Simulation summary

Task: estimate the HSE06 result for Ag2GaBSe4 (space group I-4).
Answer: computed band gap Eg 2.0 eV

Q: What does PBEsol give for Ba4N2HI (space group R-3m) (+1.5% uniaxial strain along [0001]) (remark: doubtful)?
A: The average ε∞ is 6.564 and the long-wavelength refractive index n∞ averaged over polarisation directions is 2.562.

Task: estimate the PET-MAD-S 1.6 (machine-learned potential) result for RbYIn2I6 (space group R3).
Answer: V/N 48 Å³ per atom

Q: What does vdW-DF2 give for Au2CdSiS4 (space group Pmn2_1)?
A: The V/N is 25 Å³ per atom.

Task: estimate the vdW-DF-cx result for LiSi (space group P3m1).
Answer: V/N 18 Å³ per atom
Measurements on LiSi (I41/a) find a volume of 15.70 Å³/atom (293 K, diffraction).

Task: estimate the PBEsol result for Eu2O2Se (space group P-3m1) (-2% uniaxial strain along [11-20]).
Answer: net spin moment 2.4 μB/atom

Q: What does rVV10 give for BeZnIBr3 (space group P1)?
A: The computed band gap Eg is 3.2 eV.

Task: estimate the r2SCAN result for Ba2CaCl6 (space group P-62m).
Answer: V/N 27 Å³ per atom

Task: estimate the LDA result for VSe2 (space group R-3m) (cell parameters taken from TaSe2).
Answer: net spin moment 0.3 μB/atom

Task: estimate the PBEsol result for LaNiCuGa (space group R3m).
Answer: bulk modulus B 88 GPa

Task: estimate the HSE06 result for HfRh2Cu (space group P4/mmm).
Answer: V/N 15 Å³ per atom

Q: What does HSE06 give for SrO2 (space group Immm) (-1% uniaxial strain along [100])?
A: The a is 4.166 Å, the cell parameter along the b axis is 4.476 Å, the length of lattice vector c is 4.915 Å, the ρ_calc is 4.334 g/cm3, the average distance from each atom to its closest neighbor is 1.841 Å and the shortest O nearest-neighbour distance is 1.479 Å.
When unstrained SrO2 (tetragonal, I4/mmm) is measured, the density is 4.7 g/cm³.